DFT results

hybrid DFT (HSE06) gives Si2CN4 (Aea2) (-2.4% uniaxial strain along [100]) a longest distance from N to its first shell of neighbours of 1.721 Å and a mean transverse strain of 0.346 %.
hybrid DFT (HSE06) predicts that Ti2CuPdAl2 (C2/m) has a calculated band gap of 0.00 eV.
DFT (PBEsol) predicts that LuSbO4 (C2/m) has an electron effective mass of 0.51 electron masses.
hybrid DFT (HSE06) gives ScAuAg (I4mm) a volume of 18.5 Å³ per atom.
WC gives ordered KNa0.5Li0.5Te (P-4m2) a calculated smallest direct gap of 2.216 eV.
DFT (PBEsol) gives Pb4SnS4Se (R-3m) (-1% biaxial strain in the (0001) plane) (remark: without LO-TO splitting) a highest zone-center phonon of 231 cm⁻¹.
DFT (r2SCAN) predicts that CaCu2P (I-4m2) (remark: without LO-TO splitting) has a highest zone-center phonon of 355 cm⁻¹.
DFT-LDA gives Mo2AlNi (Cmmm) a magnetic moment of 0.00 μB per atom.
DFT (r2SCAN) predicts that ordered Sr0.5Ca0.5S (P4/mmm) (+3% biaxial strain in the (001) plane, other dimensions held) has a mean distance to the nearest neighbour of 2.944 Å, a shortest distance from Sr to its first shell of neighbours of 2.944 Å and a longest distance from Sr to its first shell of neighbours of 3.034 Å.
DFT (PBEsol) gives TaWAl (Fmm2) a formation energy of -0.07 eV per atom.
In the lab, ZnTe (P63mc) shows a band gap of 2.3 eV (nanostructure, micro-photoluminescence of single nanowires at room temperature). M08-SO predicts that wurtzite zinc telluride (P63mc) has a calculated smallest direct gap of 3.708 eV.
When In3P2Sb (alloy, F-43m) is measured, the highest zone-centre phonon is 295 cm⁻¹ (film, room-temperature Raman scattering). DFT (PBEsol) gives In3P2Sb (P3m1) (remark: without LO-TO splitting) a highest zone-center phonon of 311 cm⁻¹.
HSE12s gives Na3HgF6 (R3) (at 8 GPa) (remark: doubtful: a missing or small moment may come from starting with too little spin, or none) a calculated band gap of 0.00 eV.
RPA@r²SCAN gives VNbN2 (Pmm2) a formation energy of -1.15 eV per atom.
DFT (r2SCAN) gives ordered MgTe0.75S0.25 (Cm) a volume of 30.7 Å³ per atom.
DFT (PBEsol) gives AuAgPb4 (P4/mmm) a calculated band gap of 0.00 eV.